First-principles data

In the lab, In (phase not stated) shows a work function of 4.12 eV (polycrystal or average over low-index faces). PBE+D3(BJ) gives the (001) surface plane of In (No. 64) (7.6 Å thick film) a work function of 3.90 eV.
DFT (LDA) predicts that the (010) surface of YGaAl2N4 (C2/m) (7.7 Å film) has a work function of 4.41 eV.
DFT-PBE predicts that the (112̄0) surface plane of ZrHfN₂ (No. 187) (4.8 Å thick film) has a work function of 3.67 eV.
DFT (LDA) gives the (001) surface of FeTi2S4 (C2/m) (10.0 Å film) (remark: doubtful) a work function of 5.22 eV.
DFT-PBEsol gives the (100) surface of Ca3Au (Pnma) (7.8 Å film) a work function of 2.55 eV.
As measured, the (111) surface of Fe (Im-3m) has a work function of 4.81 eV ((111) face). DFT-PBEsol predicts that the (111) surface plane of bcc Fe (No. 229) (10.6 Å thick film) has a work function of 4.02 eV.
r2SCAN+rVV10 gives a two-dimensional structure of Hf₂SSeTe₂ (No. 8) (2 monolayers) (remark: doubtful) a work function of 4.91 eV.
revPBE gives the (101̄0) surface plane of CdMg₂O₃ (No. 164) (7.9 Å thick film) a work function of 3.47 eV.
DFT-PBE predicts that the (112̄0) surface plane of NbTiCN (No. 160) (6.2 Å thick film) has a work function of 3.76 eV.
DFT-PBE gives the (100) surface plane of anduoite (RuAs₂) (8.1 Å thick film) a work function of 4.70 eV.
DFT (LDA) gives the (101̄0) surface plane of Ag₃Ca₃P₂As (No. 189) (12.1 Å thick film) (remark: doubtful) a work function of 2.66 eV.
When the (001) surface of Ta (Im-3m) is measured, the work function is 4.15 eV (single crystal, (001) face). DFT-PBE predicts that the (001) surface of Ta (Im-3m) (13.3 Å film) has a work function of 3.82 eV.
PBE+D3(BJ) predicts that a two-dimensional structure of TiSSe (No. 156) (2 monolayers) (remark: doubtful) has a work function of 5.39 eV.
DFT-PBE gives a (0001)-oriented film of Al₂Mg (~7 Å slab cut parallel to the {111} planes of the cubic parent structure) a work function of 4.06 eV.
DFT (LDA) predicts that a two-dimensional structure of Ti₄S₄TeSe₃ (remark: doubtful) has a work function of 5.55 eV.
DFT-PBE predicts that the (101) surface plane of Cu₂GeSe₄ (No. 121) (4.8 Å thick film) has a work function of 5.51 eV.
DFT-PBE gives the (112̄0) surface plane of Ti₄CN₃ (No. 166) (7.5 Å thick film) a work function of 3.33 eV.
DFT-PBEsol gives the (100) surface plane of Al₂Sc₃N₅ (No. 12) (4.4 Å thick film) a work function of 3.37 eV.
DFT-PBEsol predicts that the (001) surface plane of Ti₃CN₂ (No. 71) (18.0 Å thick film) has a work function of 3.01 eV.
PBE+D3(BJ) predicts that a two-dimensional structure of InScSe₃ (No. 156) (2 monolayers) (remark: doubtful) has a work function of 3.79 eV.
DFT (LDA) gives the (112̄0) surface plane of GeSi₃C₃Sn (No. 156) (5.0 Å thick film) a work function of 4.78 eV.
DFT-PBEsol predicts that the (10-11) surface of α-MoB2 (P6/mmm) (10.2 Å film) has a work function of 5.00 eV.
PBE+D3(BJ) gives a two-dimensional structure of AlInTe₃ (No. 8) (2 monolayers) a work function of 4.99 eV.
DFT (r2SCAN) predicts that the (112̄0) surface plane of Ba₂N (No. 166) (5.9 Å thick film) has a work function of 2.08 eV.
DFT-PBEsol predicts that the (10-10) surface of Mn2P (P-62m) (15.6 Å film) has a work function of 4.42 eV.
DFT-PBE predicts that the (100) surface plane of Cu2Sb-type Fe₂As (3.7 Å thick film) has a work function of 4.46 eV.
DFT-PBEsol gives the (010) surface plane of Ta₂HfC₃ (No. 71) (4.5 Å thick film) a work function of 3.27 eV.
DFT-PBEsol gives a (001)-oriented film of Ag₂Li (~14 Å thick ({0001} of the parent hexagonal lattice)) a work function of 4.06 eV.
DFT-PBE gives the (100) surface plane of Cu₃InO₂ (No. 3) (9.1 Å thick film) a work function of 3.96 eV.
DFT-PBE predicts that a (100) film of ZrTiSi2 (about 10 Å thick (on the ordered crystal's own axes), with Ta for the outermost Zr) has a work function of 4.07 eV.
DFT-PBEsol gives the (010) surface plane of NiPdSi₂ (No. 31) (10.7 Å thick film) a work function of 4.77 eV.
PW91 predicts that the (010) surface plane of Ta₃CN₂ (No. 38) (4.6 Å thick film) has a work function of 4.42 eV.